- Ga2AlInO6 (space group Cm, monoclinic): PBE theoretical band gap 2.1 eV
- B2NSb (space group P-6m2): r²SCAN+rVV10 volume 16 Å³ per atom
- WSnO5 (space group Pmma, orthorhombic), biaxial ε∥ = -0.8%, (001) plane: rev-vdW-DF2 (remark: doubtful) energy relative to the unstrained cell 1.173 meV/atom
- Cs3MnBr5 (space group I4/mcm): r²SCAN volume 40 Å³ per atom; vs lab value: volume = 39.83 Å³/atom (diffraction)
- In5P4As (space group Imm2, orthorhombic): HSE06@PBE theoretical band gap 0.8 eV
- TaPb2CGe2 (space group P3m1), at 1.5 GPa: PBE lattice constant a 3.336 Å, lattice constant c 13.89 Å, density 9.331 g/cm³, mean distance to the nearest neighbour 2.491 Å, shortest distance from Pb to its first shell of neighbours 2.304 Å, longest distance from Pb to its first shell of neighbours 3.336 Å
- Cd3Se2Te (space group P3m1, trigonal), +1.5% [0001] uniaxial strain: PBE (remark: doubtful: the gap is so narrow that the bands may be crossed or inverted) theoretical band gap 0.1 eV
- Hg3S2Se (space group C2, monoclinic): LDA theoretical smallest direct gap 0.878 eV
- ZnCdTe2 (space group I4/mcm, tetragonal): PET-OMAD-S (machine-learned potential) formation energy 0.0 eV per atom
- GaSc4N5 (space group R-3m, rhombohedral): SCAN (remark: doubtful: it includes the strain energy of another functional's geometry) formation energy -1.8 eV per atom
- nantokite (copper(I) chloride), +2% [001] uniaxial strain: GFN1-xTB (tight binding) volume 21 Å³ per atom; vs lab value: unstrained CuCl (F-43m): volume = 19.90 Å³/atom (diffraction)
- CdLaLiAs2 (space group Pmmm, orthorhombic), P = 5 GPa: PBEsol volume 20 Å³ per atom
- AlGa3P4 (space group Amm2, orthorhombic), P = 4.5 GPa: PBEsol theoretical smallest direct gap 1.398 eV
- fcc titanium: PBEsol lattice constant a 4.049 Å, density 4.789 g/cm³, mean distance to the nearest neighbour 2.863 Å; vs lab value: Ti (P63/mmc): density = 4540 kg/m³ (at STP); Ti (fcc, Fm-3m): a = 4.116 Å (film, nanostructure, nanocrystalline, ECR plasma sputtered on NaCl, X-ray and electron diffraction)
- strontium magnesium tungstate (space group I4/m, tetragonal), P = 5 GPa: PBE lattice constant a 5.556 Å, lattice constant c 7.971 Å, density 6.470 g/cm³, mean distance to the nearest neighbour 2.074 Å, shortest distance from W to its first shell of neighbours 1.928 Å, longest distance from W to its first shell of neighbours 1.932 Å; vs lab value: Sr2MgWO6 (I4/m) at ambient pressure: a = 5.588, c = 7.949 Å (295 K, X-ray diffraction)
- SnPb3Te4 (space group R3m): optB88-vdW electron effective mass 0.16 electron masses
- SnSiO4 (space group P21/c, monoclinic): SevenNet-l3i5 (machine-learned potential) volume 10 Å³ per atom
- cubic perovskite strontium stannate: rigid-ion Morse (force field) volume 13 Å³ per atom; vs lab value: SrSnO3 (Pnma): volume = 13.07 Å³/atom (diffraction)
- WTa3C2N2 (space group Cm, monoclinic), biaxial ε∥ = -1.2%, (100) plane: TPSS density of states within about 0.2 eV of the Fermi level 0.374 states/eV per atom
- Na3AsSe3 (space group P213), +1.2% biaxial strain in the (001) plane: PBEsol volume 25 Å³ per atom
- Sb2Se3 (space group C2/m): r²SCANh theoretical band gap 1.2 eV; vs lab value: Sb2Se3 (phase not stated): band gap = 1.2 eV (direct, approximate value)
- WMo3N4 (space group P-3m1): PET-OMAD-S (machine-learned potential) bulk modulus 352 GPa
- wurtzite gallium nitride (space group P63mc, hexagonal): PBEsol lowest optical phonon at the zone centre (negative if imaginary) 136.2 cm⁻¹, mean electronic relative permittivity 5.860; vs lab value: electronic permittivity = 5.5
- lithium hexafluorostannate (space group P-31m, trigonal), -0.5% [11-20] uniaxial strain: PBE lattice constant a 5.043 Å, lattice constant c 4.637 Å, density 4.021 g/cm³, mean distance to the nearest neighbour 2.017 Å, shortest distance from Li to its first shell of neighbours 2.047 Å, longest distance from Li to its first shell of neighbours 2.059 Å; vs lab value: unstrained Li2SnF6 (α, Li2ZrF6 type, P-31m): a = 4.95, c = 4.56 Å (low-temperature phase)